DFT results

We ran mBEEF on the Ta-Au compound Ta$_3$Au$_2$ (I4/mmm, No. 139) and found that its atomic volume is 17.0 A^3/atom. When Sc2HfN (Immm) (+2.4% biaxial strain in the (001) plane) is calculated with PET-OMat-S (machine-learned potential), the atomic volume is 18.6 A^3/atom. When K$_2$PbTiTe$_4$ (potassium lead titanium telluride) (P2/m, No. 10) is calculated with PBEsol, the atomic volume is 32.9 A^3/atom. When the Mg-Y-Au-Zn compound MgYAu$_2$Zn$_2$ (P-3m1, No. 164) is calculated with PET-OMAD-S (machine-learned potential), the atomic volume is 18.4 A^3/atom. We ran PBEsol on ordered AlSb$_{0.5}$As$_{0.5}$ (P4/mmm, No. 123) and found that its atomic volume is 20.7 A^3/atom. When the Mg-Lu-Ag compound Mg$_2$LuAg (F-43m, No. 216) is calculated with r²SCAN, the atomic volume is 21.3 A^3/atom. When the Ti-Ni-Pd compound TiNiPd$_2$ (F222, No. 22) is calculated with LDA, the atomic volume is 13.2 A^3/atom. We ran r2SCAN+D3(BJ) on ErHBr$_2$ (P6$_3$/mmc, No. 194) and found that its atomic volume is 21.6 A^3/atom. When the Zr-Zn-Ga compound Zr$_2$Zn$_3$Ga (Pmm2, No. 25) is calculated with SG4, the atomic volume is 16.7 A^3/atom. When NbPt$_2$Se$_3$Te$_3$ (P3m1, No. 156) is calculated with HSE06+D3(BJ), the atomic volume is 21.6 A^3/atom. When ordered Nb$_{0.125}$Ta$_{0.875}$ (P4/mmm, No. 123) is calculated with HSE06, the atomic volume is 18.1 A^3/atom. When Ni2PdZn3 (P4/mmm) is calculated with optPBE-vdW, the atomic volume is 13.1 A^3/atom. When Cs$_2$TeI$_4$Cl$_2$ (I4/mmm, No. 139) is calculated with PBEsol, the atomic volume is 40.2 A^3/atom. We ran BLYP on ordered Ge$_{0.25}$Si$_{0.75}$ (R3m, No. 160) and found that its atomic volume is 22.2 A^3/atom. We ran r²SCAN on Zn$_8$S$_6$TeSe (Pm, No. 6) and found that its atomic volume is 21.0 A^3/atom. When monoclinic HfO2 (P21/c) is calculated with BEEF-vdW, the atomic volume is 11.7 A^3/atom. As measured, it has a volume of 11.53 Å³/atom (diffraction). We ran r²SCAN on Ni2B (P-62m) and found that its atomic volume is 8.7 A^3/atom. Experiment gives Ni2B (I4/mcm) a volume of 8.82 Å³/atom (diffraction). When AcInTe$_2$ (actinium indium telluride) (P2$_1$/m, No. 11) is calculated with PBEsol, the atomic volume is 32.5 A^3/atom. We ran r²SCAN on Ba$_4$Ge$_3$O$_{10}$ (I4/mmm, No. 139) (+1.5% strain applied along the [110] axis) and found that its atomic volume is 13.3 A^3/atom. We ran PET-OMat-S (machine-learned potential) on TaRh$_2$B$_4$ (tantalum rhodium boride) (Immm, No. 71) and found that its atomic volume is 9.6 A^3/atom. When NiWO$_4$ (nickel tungsten oxide) (P2/c, No. 13) (biaxially strained by -3% in the (100) plane) is calculated with r²SCAN (remark: not the ground state), the atomic volume is 10.3 A^3/atom. In experiments on unstrained NiWO4 (P2/c), the volume is 10.65 Å³/atom (diffraction). When the Cd-Nb-Pd compound CdNbPd$_2$ (P4/mmm, No. 123) is calculated with BEEF-vdW, the atomic volume is 17.3 A^3/atom. When LiCaAs (lithium calcium arsenide) (P4/nmm, No. 129) is calculated with PET-MAD-S 1.6 (machine-learned potential), the atomic volume is 28.1 A^3/atom. We ran rev-vdW-DF2 on ZnGeSe$_2$ (R3m, No. 160) and found that its atomic volume is 23.9 A^3/atom. We ran HSE06 on Pb$_4$CdTe$_5$ (lead cadmium telluride) (I4/m, No. 87) and found that its atomic volume is 33.3 A^3/atom. When the La-Ag-Al compound La$_2$AgAl$_7$ (P-4m2, No. 115) is calculated with OFR2, the atomic volume is 20.7 A^3/atom. We ran PBEsol+D3 on Cd$_2$Zn$_4$SeS$_5$ (P1, No. 1) (+2% strain applied along the [001] axis) and found that its atomic volume is 20.9 A^3/atom. When Cd$_3$ZnS$_2$Se$_2$ (P3m1, No. 156) is calculated with r²SCAN, the atomic volume is 25.6 A^3/atom. We ran MS1 on TiFe4Pd (F-43m) (remark: doubtful) and found that its atomic volume is 12.7 A^3/atom. When Cd$_2$ZnSeSTe (Imm2, No. 44) is calculated with HSE06, the atomic volume is 27.6 A^3/atom. We ran HSE06 on NiAgCu2 (I-4m2) and found that its atomic volume is 13.0 A^3/atom. We ran LDA on gray As (R-3m) and found that its atomic volume is 20.4 A^3/atom. Measurements on it find a volume of 21.52 Å³/atom (299 K, diffraction).